Computed values

DFT-PBEsol run on intermetallic BaPt₂Cu₄ in I4/mmm finished: lowest zone-centre optic mode frequency (negative when imaginary) = 62.97 cm^-1, e-ph resistivity at 300 K (I ∥ ab) = 17.60 μΩ-cm, phonon-limited resistivity along the c axis at 300 K = 48.98 μΩ-cm, electron-phonon coupling constant λ = 0.273, electronic mean free path at T = 300 K = 8.662 nm
DFT-r2SCAN run on lead scandium tin oxide (PbSc₂SnO₆) in R3 finished: elastic Debye temperature θ_D = 439.3 K
r²SCAN+D3(BJ)-ATM run on La₂Si₂O₇ (lanthanum disilicate) in C2/m, same cell size and shape as La₂Ti₂O₇ finished: static relative permittivity = 16.1
PET-OMat-S (machine-learned potential) run on platinum palladium nickel silicide (PtPdNi₂Si₂) in P4mm finished: mean atomic volume = 12.9 Å³/atom
GAM run on O2 Sc2 Se1 in P-3m1 finished: orientationally averaged effective hole mass (harmonic average) = 0.510 m₀, isotropic shear modulus μ (Hill approximation) = 59.87 GPa, Hill Young's modulus E_H = 153.1 GPa, stiffness matrix element C11 = 189.3 GPa, stiffness matrix element C12 = 73.93 GPa
PET-OMat-S+D3(BJ) (machine-learned potential) run on SiC (silicon carbide) in Cmmm, ε_biax = +0.8% in the (001) plane finished: mean atomic volume = 14.7 Å³/atom [experiment: unstrained SiC (R3m): volume 10.33 Å³/atom (diffraction)]
DFT-r2SCAN run on Ag2 B1 Ga1 Te4 in I-4 (remark: doubtful) finished: static relative permittivity = 12.1
DFT-PBEsol run on intermetallic WMoRhPt in Pmmm finished: formation energy per atom = -0.26 eV/atom